Computed values

ordered TiSi₀.₅Ge₀.₅ (space group Pmmm) / GGA-PBE / density of states within about 0.2 eV of the Fermi level: 0.610 states/eV per atom / mean Fermi velocity: 3.622 10⁵ m/s
CaAl2Ge2 (space group P-3m1), +1.6% uniaxial strain along [0001] / GGA-PBE / lattice constant a: 4.194 Å / lattice constant c: 7.274 Å / density: 3.587 g/cm³ / mean distance to the nearest neighbour: 2.660 Å / shortest distance from Ca to its first shell of neighbours: 3.076 Å / longest distance from Ca to its first shell of neighbours: 3.076 Å [expt.: unstrained CaAl2Ge2 (P-3m1): a = 4.176, c = 7.177 Å (293 K, diffraction)]
B2 NiAl (space group Pm-3m), on the lattice of RuAl / LDA / mean distance to the nearest neighbour: 2.558 Å / mean distance from the Ni site to its 8 nearest neighbours: 2.558 Å
VHf₂NbO₈ (space group Cmm2) / GGA-PBEsol / volume: 11.6 Å³/atom
ordered In₀.₅Al₀.₅BP₂ (space group R3m) / LDA / density of states within about 0.2 eV of the Fermi level: 0.080 states/eV per atom
MoSeTe (space group R3m), +4.5% [1-100]/[0001] shear strain / r²SCAN+D3(BJ)-ATM / theoretical smallest direct gap: 1.343 eV
ordered Mg₀.₈Zn₀.₂O (space group I4/m) / PBE+D3(BJ) (remark: doubtful) / hole mass (harmonic mean over directions): 2.551 m_e
ordered PbSe₀.₅Te₀.₅ (space group R3m) / GGA-PBEsol / density: 6.476 g/cm³ / mean distance to the nearest neighbour: 2.935 Å / lattice constant a: 4.306 Å / lattice constant c: 29.74 Å / mean distance from the Pb site to its 4 nearest neighbours: 3.052 Å
TaVH (space group Cm) / GGA-PBEsol / density of states within about 0.2 eV of the Fermi level: 0.623 states/eV per atom / mean Fermi velocity: 4.443 10⁵ m/s
RuNiSi4 (space group R-3m) / GGA-PBEsol / elastic constant C33: 256.6 GPa / elastic constant C44: 49.28 GPa / Poisson's ratio (Hill average): 0.387 / longitudinal speed of sound in a polycrystal: 6.375 km/s / transverse speed of sound in a polycrystal: 2.741 km/s / elastic Debye temperature: 383.5 K
nichromite (NiCr₂O₄), [001] axis strained uniaxially by -2.25% / LDA / magnetic moment: 0.57 μB/atom [expt.: unstrained NiCr2O4 (spinel, Fd-3m): saturation moment per atom = 0.0471 μB]
fcc Au / rev-vdW-DF2 / elastic constant C44: 32.87 GPa [expt.: C44 = 42.3 GPa (single crystal, 298 K)]
wurtzite BN, -0.8% isotropic strain within the (11-20) plane / GW (G₀W₀@PBE) / theoretical smallest direct gap: 10.30 eV [expt.: BN (hexagonal (h-BN), P63/mmc): smallest direct gap = 6.45 eV (film, doped, 300 K, photocurrent excitation spectroscopy)]
Pb4Ge3Sn (space group R3m) / PET-MAD-S 1.6 (machine-learned potential) / volume: 33.7 Å³/atom
Si3Ge2Sn (space group P3m1) / GGA-PBEsol / density of states within about 0.2 eV of the Fermi level: 0.066 states/eV per atom
TaVN₂ (space group P3m1) / r²SCAN (remark: doubtful: it includes the strain energy of another functional's geometry) / formation energy: -0.96 eV/atom
Sn3N4 (space group I-43d) / GGA-PBE / Poisson's ratio (Hill average): 0.282 / Vickers hardness (empirical estimate): 5.358 GPa [expt.: Sn3N4 (γ, spinel, Fd-3m): Vickers hardness = 11 GPa]
Ta₃C₂Si (space group P6₃/mmc), -1.5% isotropic strain within the (0001) plane / GGA-PBEsol / density of states within about 0.4 eV of the Fermi level: 0.410 states/eV per atom / energy relative to the unstrained cell: 5.157 meV/atom / mean in-plane stress, positive in tension: -5.002 GPa
ordered PbS₀.₂Se₀.₈ (space group I4/mmm) / GGA-PBEsol (remark: without LO-TO splitting) / highest zone-center phonon: 184 cm-1
In₃Ga₃Se₄Te₂, 2D sheet / rev-vdW-DF2 / ionization potential: 5.85 eV
KNiW₂O₈ (space group P-3m1) / PBE+U / magnetic moment: 0.00 μB/atom
MgLa₂GeO₆ (space group P4/mmm) / SevenNet-l3i5 (machine-learned potential) / lowest optical phonon at the zone centre (negative if imaginary): 44.50 cm⁻¹
Ta₃Al (space group Pm-3n) / GGA-PBEsol / volume: 17.1 Å³/atom
HfTiBr8 (space group P2) / PBE+D3(BJ) / mean distance from the Br site to its first shell of neighbours: 2.584 Å
Zn3SeTe2 (space group Imm2) / r²SCAN / density: 5.538 g/cm³ / mean distance to the nearest neighbour: 2.523 Å / lattice constant a: 4.223 Å / lattice constant b: 12.66 Å / lattice constant c: 5.949 Å / mean distance from the Zn site to its 4 nearest neighbours: 2.584 Å
CoTiF₆ (space group P4/mmm), P4/mmm ordering, 67% unlike pairs / r²SCAN / volume: 14.6 Å³/atom
Pb4ZnSe5 (space group I4/mmm) / PET-OMat-S (machine-learned potential) / bulk modulus: 26 GPa
In₅ScN₆ (space group Cm) / GGA-PBE / formation energy: -0.36 eV/atom
rocksalt BaO (space group Fm-3m) / r²SCAN / hole mass (harmonic mean over directions): 1.048 m_e
ScTiCo₄ (space group F-43m) / GGA-PBE (remark: doubtful: it includes the strain energy of another functional's geometry) / formation energy: -0.28 eV/atom
ordered Sc₀.₅In₀.₂₅Al₀.₂₅N (space group P4/mmm) / GGA-PBE / formation energy: -1.04 eV/atom
MnCuAl₄ (space group I422) / GGA-PBE / volume: 15.4 Å³/atom